DFT results

At the optB88-vdW level, PtPdTe2S2 (space group Pm) (+0.8% biaxial strain in the (001) plane) shows a V/N of 22.3 Å³/atom. According to DFT-PBEsol, HfSn3Se8 (space group P-4m2) has a crystallographic density D_x of 6.295 g/cm^3, a nearest-neighbor distance averaged over all atoms of 2.632 Å, a lattice constant a of 4.465 Å, a c-axis lattice parameter of 15.43 Å and a mean bond length between the Se site and its 2 nearest neighbours of 2.634 Å. Experimentally, unstrained LuVO4 (I41/amd) has a highest zone-centre phonon of 901 cm⁻¹ (Raman). According to DFT (r2SCAN), zircon lutetium orthovanadate (+3% [001] uniaxial strain) (remark: without LO-TO splitting) has an ω_max(Γ) of 914 cm⁻¹. According to rev-vdW-DF2, Sn3CdO4 (tin cadmium oxide) (space group #12) has a V/N of 16.5 Å³/atom. According to Stillinger-Weber (force field), ordered Hg0.5Zn0.5Se (space group #156) (remark: without LO-TO splitting) has an ω_max(Γ) of 317 cm⁻¹. At the PET-OMAD-S (machine-learned potential) level, Zn5CdSeTe5 (space group #156) ((11-20) biaxial strain, ε = +1.6%) shows a V/N of 28.6 Å³/atom. According to DFT-PBEsol, Zn5MgS4Te2 (space group #156) ((0001) biaxial strain, ε = +4.5%) has an electron effective mass m* of 0.14 mₑ. At the DFT-PBE level, K3GaSe3 (potassium gallium selenide) (space group #14) ((010) biaxial strain, ε = -4.5%) shows a hole effective mass m_h* harmonically averaged over directions of 2.412 mₑ, an E(ε) − E(0) of 14.47 meV/atom and a ⟨σ_∥⟩ (tension positive) of -1.514 GPa.